Calculated properties

SrSnP (space group P21/m, monoclinic) by PBEsol+D3(BJ) (remark: doubtful) → density of states within about 0.4 eV of the Fermi level 0.388 states/eV per atom
Co4HfZrSi4 (space group Cmmm, orthorhombic) by r2SCAN+rVV10 → density of states within about 0.2 eV of the Fermi level 0.435 states/eV per atom
PtAu4 (space group I4/m, tetragonal) by DFT-PBEsol (remark: doubtful) → density of states within about 0.4 eV of the Fermi level 0.377 states/eV per atom
LiFeF4 (space group Cmmm, orthorhombic), +0.8% uniaxial strain along [100] by DFT-HSE06 → volume 11.1 Å³/atom
LiBa4CuC2O10 (space group I-42m, tetragonal), +1.5% uniaxial strain along [100] by DFT-r2SCAN (remark: without LO-TO splitting) → highest zone-center phonon frequency 1454 cm-1
stannite Cu2ZnSiTe4, at 3 GPa by evGW0@r2SCAN → computed smallest direct gap 1.098 eV; vs experiment: Cu2ZnSiTe4 (stannite, I-42m) at ambient pressure: band gap 1.47 eV (300 K, direct)
Ca2HfTaN4 (space group P2/m, monoclinic) by BEEF-vdW → formation energy -1.39 eV/atom
Ag2O3 (space group Fdd2, orthorhombic), +3% uniaxial strain along [001], other dimensions held by DFT-r2SCAN → energy relative to the unstrained cell 2.757 meV/atom, uniaxial stress, positive in tension 2.256 GPa
Hg2Zn4S5Se (space group R3m) by DFT (LDA) → formation energy -0.65 eV/atom
PS (space group C2/c, monoclinic), at 3 GPa by HSE06+D3 → lattice constant a 9.302 Å, lattice constant b 8.550 Å, lattice constant c 8.352 Å, density 2.597 g/cm³, mean distance to the nearest neighbour 2.088 Å, shortest distance from P to its first shell of neighbours 2.084 Å; vs experiment: PS (α, C2/c) at ambient pressure: density 2.22 g/cm³ (290 K, monoclinic); PS (C2/c): a = 9.771, b = 9.047, c = 8.746 Å (X-ray diffraction, on the paper's own axes)
KNaAsH (space group P3m1, trigonal) by MACE-MPA-0 (machine-learned potential) (remark: without LO-TO splitting) → highest zone-center phonon frequency 1806 cm-1
ZrS2 (space group P63mc), -4.5% biaxial strain in the (0001) plane by MACE-MPA-0+D3(BJ) (machine-learned potential) → lowest optical phonon at the zone centre (negative if imaginary) 18.88 cm⁻¹